{"compound": "LuMgBC2", "space_group": "R3m", "method": "DFT (r2SCAN)", "formation enthalpy [eV/atom]": -0.20}
{"compound": "InTaO3", "space_group": "Pm-3m", "method": "r2SCAN+rVV10", "formation enthalpy [eV/atom]": -2.33}
{"compound": "Ni6SbTe2", "space_group": "I4mm", "method": "DFT (r2SCAN)", "formation enthalpy [eV/atom]": -0.13}
{"compound": "BaCu5Al2Ge", "space_group": "Cmcm", "method": "DFT (r2SCAN)", "formation enthalpy [eV/atom]": -0.16}
{"compound": "As3PO2S4", "space_group": "P21/m", "method": "r2SCAN+D4", "formation enthalpy [eV/atom]": -0.66}
{"compound": "Bi2Ge3Te6", "space_group": "R-3m", "measured": "formation enthalpy = -266.9 kJ/mol (powder, 298 K, EMF of concentration cells)", "method": "r2SCAN+rVV10", "formation enthalpy [eV/atom]": -0.13}
{"compound": "Gd6FeSb2", "space_group": "P-62m", "method": "DFT (PBE)", "formation enthalpy [eV/atom]": -0.58}
{"compound": "TlAlSBr2", "space_group": "P212121", "method": "r2SCAN+rVV10", "formation enthalpy [eV/atom]": -1.14}
{"compound": "Mg2SiS4", "space_group": "R-3", "system": "non-spin-polarized", "method": "r2SCANh", "formation enthalpy [eV/atom]": -1.22}
{"compound": "2H-AuAlO2", "method": "hybrid DFT (HSE06)", "formation enthalpy [eV/atom]": -1.93}
{"compound": "YW2B6", "space_group": "Immm", "method": "DFT (PBE)", "formation enthalpy [eV/atom]": -0.45}
{"compound": "Cs2PbHgF6", "space_group": "Fm-3m", "method": "DFT (r2SCAN)", "formation enthalpy [eV/atom]": -2.30}
{"compound": "Cd3V2O8", "space_group": "C2/m", "method": "DFT (r2SCAN)", "formation enthalpy [eV/atom]": -1.99}
{"compound": "Rh8Ag4Te5", "space_group": "I4/m", "method": "DFT (r2SCAN)", "formation enthalpy [eV/atom]": -0.07}
{"compound": "LuBe2C2", "space_group": "P-3m1", "method": "DFT (r2SCAN)", "formation enthalpy [eV/atom]": -0.25}
{"compound": "Sm2Ir2Cd", "space_group": "P4/mbm", "method": "DFT (r2SCAN)", "formation enthalpy [eV/atom]": -0.61}